First-principles data

PET-OMAD-S (machine-learned potential) predicts that intermetallic TlIn₂ (space group P6/mmm, No. 191) has a volume of 26.8 Å³ per atom.
SevenNet-l3i5 (machine-learned potential) gives WMoGe₂Si₂ (space group Cm, No. 8) (-2% equibiaxial strain in (010)) a volume of 14.3 Å³ per atom.
DFT-PBE predicts that ordered RuGe₀.₂₅Si₀.₇₅ (space group R3, No. 146) has a volume of 13.6 Å³ per atom.
DFT-r2SCAN predicts that Sn₄ZnSe₅ (tin zinc selenide) (space group I4/mmm, No. 139) has a volume of 26.8 Å³ per atom.
DFT-PBEsol gives LuYAl₂O₆ (lutetium yttrium aluminum oxide) (space group Fm3̄m, No. 225) a volume of 9.8 Å³ per atom.
DFT-PBEsol gives bcc Fe (space group Im-3m) a volume of 10.8 Å³ per atom. Measurements on it find a volume of 11.78 Å³/atom (298 K, diffraction).
DFT-PBEsol predicts that Ga3AlN4 (space group Cm) (+1.2% uniaxial strain along [001]) has a volume of 11.2 Å³ per atom.
DFT-PBEsol gives FeCoPtNi (space group Pmmm) (+0.8% uniaxial strain along [001]) a volume of 11.9 Å³ per atom.
PET-OMat-S (machine-learned potential) predicts that distrontium iridium tetroxide (Sr₂IrO₄) (space group I4/mmm, No. 139) has a volume of 14.2 Å³ per atom. Experimentally, Sr2IrO4 (I41/acd) has a volume of 13.89 Å³/atom (diffraction).
MACE-MPA-0 (machine-learned potential) gives intermetallic Fe₅Ni₃Pt₂ (space group R3̄m, No. 166) a volume of 13.0 Å³ per atom.
PET-OMat-S+D3(BJ) (machine-learned potential) gives InSb₃Se₃Te₃ (space group R3m, No. 160) a volume of 28.6 Å³ per atom.
DFT-PBE gives CsPdCl3 (space group P63/mmc) a volume of 28.7 Å³ per atom.